Computed values

* HfCo2NiSi5 [P3m1]: OFR2 calculated band gap Eg 0.00 eV
* CaO8Rb2Se2 [R-3m], -2.25% equibiaxial strain in (0001), other strain components zero: DSH calculated band gap Eg 8.66 eV
* AgBaCrTe3 [P21/m], spin-paired calculation: GGA-PBEsol calculated band gap Eg 0.00 eV
* ordered In0.8Ga0.2N [I-4], -1.2% (001) biaxial strain: r2SCAN+D4 calculated band gap Eg 0.21 eV [lab value: In0.8Ga0.2N (alloy, P63mc): band gap 0.98 eV (film, 10 K, photoluminescence)]
* antiperovskite Cu4N [Pm-3m]: r²SCAN calculated band gap Eg 0.00 eV
* Li2HfF6 [P312]: SCAN calculated band gap Eg 7.98 eV
* AlIn2Se2Te [Cm], -1% (001) biaxial strain: HSE06+D3 calculated band gap Eg 1.76 eV
* AgAu5HgPd2 [P-1], P-1 configuration, 100% heteroatomic pairs: GGA-PBEsol calculated band gap Eg 0.00 eV
* InNiSc2 [P4/mmm]: r²SCAN calculated band gap Eg 0.00 eV
* SSn [P21/m], -1% (001) biaxial strain: optB88-vdW (remark: doubtful: the gap is so narrow that the bands may be crossed or inverted) calculated band gap Eg 0.09 eV [lab value: unstrained SSn (orthorhombic layered, Pnma): band gap 1.15 eV (80 K, optical absorption)]
* antiferrodistortive O3SrTi, +0.75% (110) biaxial strain: GGA-PBEsol calculated band gap Eg 1.94 eV [lab value: unstrained O3SrTi (I4/mcm): band gap 3.2 eV (single crystal, 4.2 K, spectroscopic ellipsometry)]
* HfO8Ru2Ta [C2/m]: GGA-PBEsol calculated band gap Eg 0.00 eV
* Hf2N2O [I4/mmm]: mBJ calculated band gap Eg 3.13 eV
* C8H26Al2N4 [P-1], external pressure of 6 GPa: HSE06+D3(BJ) calculated band gap Eg 5.23 eV
* CoNi3Se4 [P-43m], -1.5% equibiaxial strain in (110), other strain components zero: GGA-PBEsol calculated band gap Eg 0.00 eV
* Cs3FH2 [Fmmm]: SOGGA11 calculated band gap Eg 3.26 eV